Computed values

Q: What does r²SCAN give for Ti5AlC3H (space group R3m)?
A: The E_form is -0.81 eV/atom.

Q: What does r2SCANh give for Tl2CuIn3Se6 (space group R3m)?
A: The E_form is -0.61 eV/atom.

Q: What does r²SCAN give for KS2Zr (space group P63/mmc)?
A: The E_form is -1.75 eV/atom.

Task: estimate the r2SCAN+rVV10 result for Rb3TaO4 (space group Pmn21).
Answer: E_form -2.42 eV/atom

Q: What does r²SCAN give for Sr2Au3Hg (space group P-6m2)?
A: The E_form is -0.73 eV/atom.

Q: What does r2SCAN+rVV10 give for CoCsO4Ti (space group P21/m)?
A: The E_form is -2.35 eV/atom.

Task: estimate the LDA result for Li2HgSn (space group P4/mmm).
Answer: E_form -0.43 eV/atom

Q: What does r2SCAN+rVV10 give for Lu2MgSe4 (space group P2/m)?
A: The E_form is -1.88 eV/atom.

Q: What does r²SCAN give for LiSn (space group P213)?
A: The E_form is -0.23 eV/atom.
Experimentally, LiSn (ζ) has a formation enthalpy of -70.2 kJ/mol.

Task: estimate the r²SCAN result for YbPdAl (space group Cmcm).
Answer: E_form -0.81 eV/atom

Task: estimate the r²SCAN result for OsSiTe (space group P2/m).
Answer: E_form 0.19 eV/atom

Task: estimate the r2SCAN+rVV10 result for Li3NaS2 (space group Pmn21).
Answer: E_form -1.42 eV/atom

Task: estimate the r²SCAN result for AgHf4Pt (space group P4/mmm).
Answer: E_form -0.45 eV/atom

Q: What does r2SCAN+rVV10 give for LaSb2Te (space group Cmcm)?
A: The E_form is -0.92 eV/atom.

Task: estimate the HSE result for CuLiO (space group Cmme).
Answer: E_form -1.20 eV/atom
Experimentally, CuLiO (I4/mmm) has a formation enthalpy of -391.9 kJ/mol, or -1.354 eV/atom (powder, 298 K, oxide melt drop solution calorimetry).

Q: What does r²SCAN give for K3InBiAs (space group Pmc21)?
A: The E_form is -0.53 eV/atom.

Q: What does r2SCAN+rVV10 give for CuKTe2Zn (space group Cm)?
A: The E_form is -0.62 eV/atom.

Task: estimate the r²SCAN result for rhombohedral LaN3W.
Answer: E_form -1.22 eV/atom

Task: estimate the r²SCAN result for GeMg2P4Sn (space group I-42m).
Answer: E_form -0.37 eV/atom

Task: estimate the r2SCAN+D4 result for Ga4SSe3 (space group P3m1).
Answer: E_form -0.69 eV/atom

Task: estimate the r²SCAN result for GaH6O6P3 (space group R-3c).
Answer: E_form -1.25 eV/atom

Task: estimate the GGA-PBEsol result for CaCdPb2 (space group P4/mmm).
Answer: E_form -0.22 eV/atom

Q: What does GGA-PBEsol give for Cs3Ag3Sb2 (space group R-3m)?
A: The E_form is -0.32 eV/atom.

Task: estimate the r2SCAN+D4 result for AlBiTe (space group P3m1).
Answer: E_form -0.25 eV/atom

Q: What does r²SCAN give for HO3Pa2 (space group P-4m2)?
A: The E_form is -2.92 eV/atom.

Task: estimate the r²SCAN result for Cu2HgTi (space group Fm-3m).
Answer: E_form -0.03 eV/atom

Q: What does r²SCAN give for As2Cd4CsI3 (space group P-4m2)?
A: The E_form is -0.66 eV/atom.

Q: What does HSE06+D3 give for 2H-SnS2 (space group P-3m1)?
A: The E_form is -0.52 eV/atom.
As measured, SnS2 (P-3m1) has a formation enthalpy of -0.53 eV/atom (298 K).

Task: estimate the HSE06+D3 result for AsI2Sc3Se2 (space group Immm).
Answer: E_form -1.69 eV/atom

Task: estimate the r²SCAN result for BCoMo (space group Pnma).
Answer: E_form -0.38 eV/atom

Task: estimate the HSE06+D3 result for CdCl2 (space group R-3m).
Answer: E_form -1.30 eV/atom
Experiment gives it a formation enthalpy of -391.5 kJ/mol (298 K).

Task: estimate the r²SCAN result for Bi2O6PdZn (space group C2/c).
Answer: E_form -1.12 eV/atom